PBEsol run on SmY [P4/mmm] finished: V/N = 31.9 Å^3/atom
PBE run on B2 AlFe, uniaxial strain ∥ [001]: -2% finished: net spin moment = 0.37 μB/atom
LDA run on RuNi2Ge6 [P-3m1] finished: elastic stiffness c44 = 30.65 GPa, Poisson's ratio from the Hill-averaged bulk and shear moduli = 0.399, longitudinal sound speed in the polycrystalline material = 4.732 km s⁻¹, vt (polycrystal) = 1.939 km s⁻¹, elastic Debye temperature θD = 262.1 K
LDA run on hexagonal FeTe, uniaxial strain ∥ [0001]: -0.5% (remark: doubtful) finished: V/N = 17.7 Å^3/atom [measured: unstrained FeTe (P63/mmc): volume = 17.67 Å³/atom (diffraction)]
PBEsol run on Ni2Si [I4/mmm] finished: formation energy = -0.44 eV per atom [measured: Ni2Si (anti-PbCl2 type, low-temperature form, Pnma): formation enthalpy = -132 kJ/mol (298 K)]
r²SCAN run on ordered LiCa2Hg0.5Cd0.5 [R-3m] (remark: doubtful: it includes the strain energy of another functional's geometry) finished: formation energy = -0.26 eV per atom
PBEsol run on Fe2LuO4 [R-3m], spin-restricted finished: computed E_gap = 0.00 eV [measured: Fe2LuO4 (R-3m): optical gap = 0.5 eV (roughly, the onset of charge transfer from Fe²⁺ to Fe³⁺, at an unstated temperature, from optical transmittance, on a single crystal)]
PBEsol run on BCT-ZnO finished: computed E_gap = 0.69 eV [measured: ZnO (phase not stated): band gap = 3.37 eV (direct, bulk, approximate)]
PET-OMat-S (machine-learned potential) run on PtCsRbI6 [F-43m] finished: V/N = 43.8 Å^3/atom
rev-vdW-DF2 run on Ge2SbAsTe5 [P3m1], -0.5% (0001) biaxial strain finished: relative change in the (0001) interplanar spacing = 0.522 %
PBE0 run on AuScO2 [R-3m], at p = 10 GPa finished: computed smallest valence-to-conduction band gap at the same k-point = 3.094 eV
PBEsol run on ZrTaPd2Si4 [Pm] finished: near-Fermi-level density of states (DOS, window half-width ≈ 0.2 eV) = 0.333 states/eV per atom
MACE-MPA-0 (machine-learned potential) run on PtNi3GeSi3 [Pm], +2.4% biaxial strain in the (001) plane, other dimensions held finished: ΔE vs. the undeformed cell = 15.92 meV per atom, mean in-plane stress σ∥ (positive = tensile) = 7.461 GPa
WC run on Hf3N2O3 [Cmc21] finished: formation energy = -2.95 eV per atom
LDA run on PtPdGeSi [Pm], at p = 10 GPa finished: electronic DOS g(EF) = 0.240 states/eV per atom
r²SCAN run on VLiSi2O6 clinopyroxene [C2/c] finished: net spin moment = 0.00 μB/atom
LAK run on ZrVS2Se2 [P-3m1], +3% (0001) biaxial strain finished: net spin moment = 0.19 μB/atom
PBE run on CsCl-type MnHg [Pm-3m] finished: V/N = 18.1 Å^3/atom [measured: volume = 18.38 Å³/atom (diffraction)]
rev-vdW-DF2 run on ScGe2SbSe5 [P3m1] finished: formation energy = -0.65 eV per atom
PBE run on PbBaOS [R3m] finished: unit-cell edge length a = 4.119 Å, lattice constant c = 20.47 Å, density = 6.503 g/cm3, average nearest-neighbor distance = 2.769 Å, minimum first-shell distance around Pb = 2.879 Å, longest Pb–X distance (X = first-shell neighbor) = 2.953 Å
rVV10 run on ordered Mo0.5W0.5Te2 [C2/m], uniaxial strain ∥ [010]: -1% finished: unit-cell edge length a = 29.21 Å, length of lattice vector b = 3.562 Å, lattice constant c = 6.248 Å, density = 8.266 g/cm3, average nearest-neighbor distance = 2.762 Å, minimum first-shell distance around Mo = 2.760 Å
PBEsol run on PdNa2Br3Cl [Amm2] finished: density = 3.836 g/cm3, average nearest-neighbor distance = 2.539 Å, unit-cell edge length a = 3.826 Å, length of lattice vector b = 9.391 Å, average nearest-neighbor distance at the 8-coordinate Na site = 3.124 Å
r²SCAN run on zinc-blende BP [F-43m] finished: V/N = 11.7 Å^3/atom [measured: volume = 11.68 Å³/atom (diffraction)]
PBEsol run on Zr2SrSnO6 [P4/mmm] finished: V/N = 14.1 Å^3/atom